Computed values

r²SCAN predicts that ZrFe6P4 in P-6m2 has an a-axis lattice constant of 6.419 angstrom, a c-axis lattice parameter of 3.468 angstrom, a mass density of 7.381 g/cm3 and an avg. NN distance rNN of 2.253 angstrom. r²SCAN+D3(BJ) gives monoclinic HfSnS3Se in Cm (-0.8% strain applied along the [010] axis) an a-axis lattice constant of 13.66 angstrom, a b of 3.638 angstrom, a c-axis lattice parameter of 6.424 angstrom, a mass density of 5.542 g/cm3, an avg. NN distance rNN of 2.554 angstrom and a smallest first-neighbour distance of selenium of 2.669 angstrom. r²SCAN gives hexagonal MoN (molybdenum mononitride) in P63/mmc (+0.8% strain applied along the [1-100] axis) an a-axis lattice constant of 2.862 angstrom, a c-axis lattice parameter of 11.37 angstrom, a mass density of 9.102 g/cm3, an avg. NN distance rNN of 2.156 angstrom, a smallest first-neighbour distance of molybdenum of 2.138 angstrom and a d_max from Mo to its first coordination shell of 2.215 angstrom. When unstrained MoN (hexagonal) is measured, the density is 9.18 g/cm³ (theoretical (full) density). HSE06+D3 predicts that triclinic C16H8F4I2N2O2 in P-1 has an a-axis lattice constant of 4.407 angstrom, a b of 7.841 angstrom, a c-axis lattice parameter of 13.61 angstrom, a mass density of 2.227 g/cm3, an avg. NN distance rNN of 1.262 angstrom and a smallest first-neighbour distance of fluorine of 1.338 angstrom. In the lab, it shows a = 4.228, b = 8.009, c = 13.569 Å (single crystal, 90 K, single-crystal X-ray diffraction, on the paper's own axes).